DFT results

formula; symmetry; case; theory; remark; result; measured
GaInSTe; R3m; 2D form, 1-layer; r²SCAN+D3(BJ)-ATM+SOC; doubtful; EA 4.24 eV; -
HfBa₂Se₄; I4/mmm; (100)-oriented surface, 12.8 Å thick layer; DFT (LDA); -; IP 4.65 eV; -
Nb5Pt; Cmmm; -; MGGAC; -; DOS near EF (about ±0.4 eV) 0.847 states/eV per atom; -
monoclinic Y2C3N6; C2/m; Mn-on-Y substitution, 12.5% Mn; DFT-r2SCAN; -; "lattice constant a 14.41 Å; lattice parameter b 3.725 Å; unit cell dimension c 5.212 Å; mean distance between the dopant and its 7 nearest neighbours 2.288 Å; change in average atomic volume -1.397 %"; -
Ni3Pt5Si8Ge8; I4/mmm; -; DFT-r2SCAN; -; "DOS near EF (about ±0.4 eV) 0.324 states/eV per atom; formation energy referenced to the P4/mmm phases of NiSiGe and PtSiGe 13.80 meV/atom"; -
HfPd₆Ge₄; P-6m2; -; HISS; -; theoretical band gap Eg 0.00 eV; -
SnZr₈; -; (110) thin film, ~14 Å thick ({100} of the parent cubic lattice), outermost Zr replaced by Hf; DFT-HSE06; -; workfunction 3.87 eV; -
ScRbGeCl₆; P312; neutral chlorine vacancy (VCl), 27-atom supercell; DFT-PBEsol; -; "net spin magnetic moment per cell 1 μB; maximum site-projected spin moment 0.151 μB"; -
Cs2NaUCl6; Fm-3m; -; DFT-PBEsol; -; theoretical band gap Eg 0.45 eV; -
VNa₂KO₄; I-42m; (100)-oriented surface, 8.6 Å thick layer; vdW-DF-cx; doubtful: it includes the strain energy of another functional's geometry; γ_surf 0.68 J m-2; -
BaIrGa2; R-3m; (10-10) surface, 12.3 Å film; DFT-HSE06; -; theoretical band gap Eg 0.00 eV; -
Al₅NiCo₂Ir₂; -; (110) thin film, approximately 8 Å in thickness, {101}-oriented in the parent tetragonal frame, silver in place of the outermost aluminum; DFT-r2SCAN; -; magnetic moment per atom 0.19 μ_B/atom; -
ZrPd9Au2; P4/mmm; -; TASK; -; DOS near EF (about ±0.4 eV) 0.769 states/eV per atom; -
RuNiSi; Pnma; (100) surface, 8.2 Å film; HSE12s; -; workfunction 4.31 eV; -
YMg₂Sr; P4/mmm; (110)-oriented surface, 5.6 Å thick layer; DFT (LDA); -; theoretical band gap Eg 0.00 eV; -
VBiMg₂O₆; Cmcm; chlorine atom occupying an oxygen lattice site (Cl_{O}) (4-fold site), 1 in every 24 substituted; DFT-r2SCAN; -; "lattice constant a 8.019 Å; lattice parameter b 12.19 Å; unit cell dimension c 5.577 Å; mean distance between the dopant and its 4 nearest neighbours 2.603 Å; change in average atomic volume 2.596 %"; -
Cd₄BeS₅; I-4; -; DFT-r2SCAN; -; hole effective mass (harmonic mean over directions) 0.417 m0; -
In₂Cu₉Zr; R-3m; neutral indium antisite on the copper site (InCu) (site 3 of 3), 36-atom supercell; DFT-r2SCAN; -; DOS near EF (about ±0.4 eV) 0.391 states/eV per atom; -
Zn₃Rh₂IrZr₃; P-62m; (10-10)-oriented surface, 6.3 Å thick layer; PET-OMAD-S (machine-learned potential); -; γ_surf 1.96 J m-2; -
GaScY; P4/nmm; (100)-oriented surface, 6.4 Å thick layer; DFT-PBEsol; -; DOS near EF (about ±0.2 eV) 1.605 states/eV per atom; -
A15 PdV₃; Pm-3n; arsenic atom occupying a palladium lattice site (As_{Pd}), As doping level: 12.5%; DFT-r2SCAN; -; "lattice constant a 4.772 Å; mean distance between the dopant and its 12 nearest neighbours 2.617 Å; change in average atomic volume -0.571 %"; -
CrAl8; I4/mmm; neutral Cr-on-Al antisite (next to 11 Al and 1 Cr), 27-atom cell, Cr-rich; DFT-HSE06; doubtful: it includes the strain energy of another functional's geometry; formation enthalpy -0.15 eV; -
Ni₃CoFe₂; Cmmm; (010)-oriented surface, 20.9 Å thick layer; DFT-HSE06; -; "DOS near EF (about ±0.2 eV) 0.335 states/eV per atom; spin polarization near the Fermi level -30.58 %; maximum site-projected spin moment 3.418 μB"; -
Ag₃Pd₂Mg₃; P-62m; (10-10)-oriented surface, 18.8 Å thick layer; optB88-vdW; -; DOS near EF (about ±0.2 eV) 0.325 states/eV per atom; -
GaAgSr₂; P2₁/m; sodium atom occupying a strontium lattice site (NaSr) (next to 4 Ag and 3 Ga), 1 in every 16 substituted; DFT-PBEsol; -; DOS near EF (about ±0.4 eV) 0.733 states/eV per atom; -
PdRaO₃; P6₃mc; neutral palladium vacancy (VPd), 30-atom supercell; DFT-r2SCAN; -; "net spin magnetic moment per cell 4 μB; maximum site-projected spin moment 0.456 μB"; -
Nb2O5; P-1; Ni substituting for Nb, 1 in 8; DFT-PBEsol; doubtful: it relaxed to a cell whose proportions differ from the given one's by over 8%; substitution energy 10.13 eV; -
U3O8; P-62m; (10-10) surface, 5.9 Å film; DFT-HSE06; -; theoretical band gap Eg 0.20 eV; U3O8 (Amm2): band gap 1.89 eV (film, UV-vis spectroscopy)
CoPt3Ni2; C2/m; (010) surface, 8.0 Å film; DFT-HSE06; -; theoretical band gap Eg 0.00 eV; -
BiIn₂Au₂Sb; P-4m2; neutral indium vacancy (VIn) (site 2 of 2), 24-atom supercell, elemental reference states; DFT-r2SCAN; -; formation enthalpy 0.99 eV; -
Al₃GaIn₂Sb₆; Pm; neutral gallium antisite on the indium site (GaIn) (site 1 of 2), 24-atom supercell, elemental reference states; DFT-PBEsol; -; formation enthalpy -0.07 eV; -
InGa7Se5S3; P3m1; neutral Ga interstitial, 48-atom cell, from the pure elements; rVV10; -; formation enthalpy 1.41 eV; -